DFT results

compound & symmetry & system & method & volume [Å³ per atom] & experimental value \\
\hline
Ge$_3$SnS$_2$Te$_2$ & No. 123 & - & DFT-r2SCAN & 25.0 & - \\
AlInAsSb & No. 156 & - & DFT (LDA) & 27.7 & - \\
Ti2CdP2 & P4mm & at 10 GPa & PET-OMat-S (machine-learned potential) & 19.0 & - \\
barium strontium titanium oxide Ba$_2$SrTi$_3$O$_9$ & No. 65 & at 16 GPa & rigid-ion Morse (force field) & 11.6 & - \\
SrNiOTe & Cmcm & at 6 GPa & DFT-PBEsol & 18.7 & - \\
lithium iron zinc arsenide LiFe$_2$ZnAs$_2$ & No. 99 & +1% uniaxial strain along [001] & DFT-PBEsol & 13.9 & - \\
hafnium tungsten oxide HfWO$_4$ & No. 7 & +3% uniaxial strain along [001] & DFT-PBE & 11.1 & - \\
MgAl2O4 & R3m & -1.5% biaxial strain in the (0001) plane & PET-MAD-S 1.6 (machine-learned potential) & 9.2 & unstrained MgAl2O4 (Fd-3m): volume 9.87 Å³/atom (diffraction) \\